DFT results

cerium hexaboride in Pm-3m, (111)-oriented surface, slab thickness = 7.1 Å
functional: DFT (LDA)
work function: 4.44 eV
observed: work function = 3.44 eV (single crystal, (111) face, 300 K, field-emission retarding potential)

MnCoAl2 in P4/mmm, (110) surface, 5.9 Å film
functional: DFT-PBEsol
work function: 4.78 eV

ordered Mg0.25Cd0.75, (111)-oriented film, thickness ≈ 10 Å
functional: DFT-PBEsol
work function: 4.05 eV

1T-titanium diselenide, nanosheet, 2 ML
functional: optB88-vdW
work function: 5.53 eV

ordered In0.5Ga0.5Bi in P-4m2, (001)-oriented surface, slab thickness = 14.4 Å
functional: DFT-PBEsol
work function: 4.34 eV

Ni2PI in Cm, (010)-oriented surface, slab thickness = 5.6 Å
functional: DFT (LDA)
work function: 5.03 eV

NiAl5 in P2/m, (001) surface, 13.1 Å film
functional: DFT-PBEsol
remark: doubtful: the cells may differ in a second way, such as a distortion that only some of them made, so their differences needn't come from the stated change
work function: 4.11 eV

ordered AlSe0.5S0.5, neutral Al antisite on the Se site (AlSe) in a sheet, 36 atoms per supercell
functional: PBE+D3(BJ)
remark: doubtful
work function: 4.66 eV